{"formula": "GeSi3", "sg": "P3m1", "xc": "r²SCAN", "average volume per atom [Å³ per atom]": 20.7}
{"formula": "hexagonal Na₃Sb", "sg": "#194", "expt.": "band gap = 1.1 eV (hexagonal, Na3As type, n-type)", "xc": "HSE", "computed smallest direct gap [eV]": 0.997}
{"formula": "palladium indium germanide (Pd₃In₂Ge)", "sg": "#191", "xc": "GGA-PBEsol", "elastic constant C33 [GPa]": 193.9, "elastic constant C44 [GPa]": 34.72, "νH": 0.358, "aggregate compressional wave velocity VP [km/s]": 4.347, "vt (polycrystal) [km/s]": 2.046, "ΘD (elastic) [K]": 255.9}
{"formula": "V₄Ge₃Sn", "sg": "#160", "xc": "r²SCAN", "average volume per atom [Å³ per atom]": 18.1}
{"formula": "scandium palladium phosphide (ScPdP)", "sg": "#216", "xc": "GGA-PBEsol", "bulk modulus B0 [GPa]": 131}
{"formula": "indium telluride (In₂Te₅)", "sg": "#12", "case": "+2.25% axial strain along [010] at fixed cross-section", "xc": "rVV10", "lowest zone-center optical phonon frequency (negative if imaginary) [1/cm]": 30.26}
{"formula": "Ti-Fe-Zn-Cd compound Ti₈Fe₂ZnCd", "sg": "#139", "xc": "r2SCAN+rVV10", "formation energy from the elements [eV per atom]": -0.12}
{"formula": "potassium palladium platinum telluride (K₂Pd₂PtTe₄)", "sg": "#12", "xc": "HSE", "mean nearest-neighbour (NN) distance of platinum for a coordination number of 4 [Å]": 2.624, "mean nearest-neighbour (NN) distance of palladium for a coordination number of 4 [Å]": 2.621}
{"formula": "In₄PbP₄Se", "sg": "#160", "xc": "PET-OMat-S (machine-learned potential)", "formation energy from the elements [eV per atom]": -0.20}
{"formula": "Hf-Rh-Zn compound Hf₂RhZn", "sg": "#225", "xc": "HSE", "bulk modulus B0 [GPa]": 151}
{"formula": "B₆O", "sg": "#166", "case": "at 4 GPa", "xc": "optPBE-vdW", "computed band gap Eg [eV]": 2.07}
{"formula": "Sc-Ni compound ScNi₅", "sg": "#216", "expt.": "ScNi5 (P6/mmm): volume = 12.34 Å³/atom (diffraction)", "xc": "HSE", "average volume per atom [Å³ per atom]": 12.1}
{"formula": "Hf-Ag-In compound HfAg₂In", "sg": "#10", "xc": "HSE", "remark": "without LO-TO splitting", "highest optical phonon frequency at Γ [1/cm]": 166}
{"formula": "wurtzite LiF", "expt.": "LiF (Fm-3m): band gap = 13.7 eV (single crystal, optical absorption)", "xc": "GGA-PBEsol", "computed band gap Eg [eV]": 7.59}
{"formula": "Mg-Ti-Ir-Ga compound MgTiIrGa", "sg": "#216", "xc": "PET-OMAD-S (machine-learned potential)", "average volume per atom [Å³ per atom]": 14.8}
{"formula": "CsBrF₂", "sg": "#166", "case": "(0001)-plane biaxial strain: +0.75%", "xc": "RS-DDH", "computed smallest direct gap [eV]": 6.932}
{"formula": "Rb₂SBr₄I₂", "sg": "#12", "xc": "HSE", "remark": "doubtful: it includes the strain energy of another functional's geometry", "formation energy from the elements [eV per atom]": -0.79}
{"formula": "strontium iron oxide (Sr₃Fe₂O₅)", "sg": "#71", "case": "at 2 GPa", "expt.": "Sr3Fe2O5 (Immm) at ambient pressure: ordered moment = 2.76 μB (for Fe, 1.4 K, neutron powder diffraction)", "xc": "r²SCAN", "average DOS within approximately ±0.2 eV of the Fermi level [states/eV per atom]": 0.218, "spin polarization around the Fermi energy [%]": -65.85, "maximum local spin moment [Bohr magnetons]": 3.224}
{"formula": "MgZnO2", "sg": "R3m", "case": "-2% biaxial strain in the (0001) plane", "expt.": "MgZnO2 (alloy, P63mc): band gap = 4.5 eV (film)", "xc": "HSE06@PBE", "computed smallest direct gap [eV]": 3.502}
{"formula": "In₄NP₂Bi", "sg": "#156", "xc": "GGA-PBEsol", "lowest zone-center optical phonon frequency (negative if imaginary) [1/cm]": 18.45}
{"formula": "magnesium rhodium boride (MgRh₃B)", "sg": "#194", "xc": "GGA-PBEsol", "remark": "without LO-TO splitting", "highest optical phonon frequency at Γ [1/cm]": 653}
{"formula": "calcium iridium silicide (Ca₂IrSi)", "sg": "#38", "xc": "r²SCAN", "average DOS within approximately ±0.2 eV of the Fermi level [states/eV per atom]": 0.437, "Fermi velocity averaged over the Fermi surface [10⁵ m/s]": 4.522, "isotropically averaged Drude plasma energy [eV]": 3.777, "⟨ρλ⟩ (orientational average) [10⁻¹⁶ Ω m²]": 20.58}
{"formula": "TiBaAs₂O₈", "sg": "#147", "xc": "rMS-RPBEl", "formation energy from the elements [eV per atom]": -1.97}
{"formula": "calcium copper arsenide (CaCuAs)", "sg": "#194", "xc": "HISS", "computed band gap Eg [eV]": 0.88}
{"formula": "CoPtCu10", "sg": "C2/m", "xc": "r²SCAN", "average DOS within approximately ±0.4 eV of the Fermi level [states/eV per atom]": 0.338, "spin polarization around the Fermi energy [%]": -12.71, "maximum local spin moment [Bohr magnetons]": 1.905}
{"formula": "strontium calcium gold antimonide (SrCaAuSb)", "sg": "#216", "xc": "GGA-PBEsol", "lowest zone-center optical phonon frequency (negative if imaginary) [1/cm]": 44.91}
{"formula": "15R-ZnS", "case": "(0001)-plane biaxial strain: +3%", "expt.": "unstrained ZnS (15-layer polytype, R3m): volume = 19.85 Å³/atom (diffraction)", "xc": "r²SCAN", "average volume per atom [Å³ per atom]": 20.4}
{"formula": "Al5PAs2Sb2", "sg": "Imm2", "xc": "GGA-PBEsol", "remark": "doubtful", "conduction-band effective mass [m_e]": 0.34}
{"formula": "tin platinum selenide (SnPt₃Se₈)", "sg": "#12", "xc": "r2SCAN+D3(BJ)-ATM", "average volume per atom [Å³ per atom]": 22.9}
{"formula": "Al3BiSb2O6", "sg": "C2/m", "xc": "MACE-MPA-0 (machine-learned potential)", "vt (polycrystal) [km/s]": 3.062, "ΘD (elastic) [K]": 429.8}
{"formula": "aluminum vanadium germanide (AlVGe)", "sg": "#129", "xc": "optPBE-vdW", "average volume per atom [Å³ per atom]": 15.8}
{"formula": "Zn-Ga-Al compound Zn₂GaAl₂", "sg": "#10", "xc": "PET-OMat-S (machine-learned potential)", "lowest zone-center optical phonon frequency (negative if imaginary) [1/cm]": -67.11}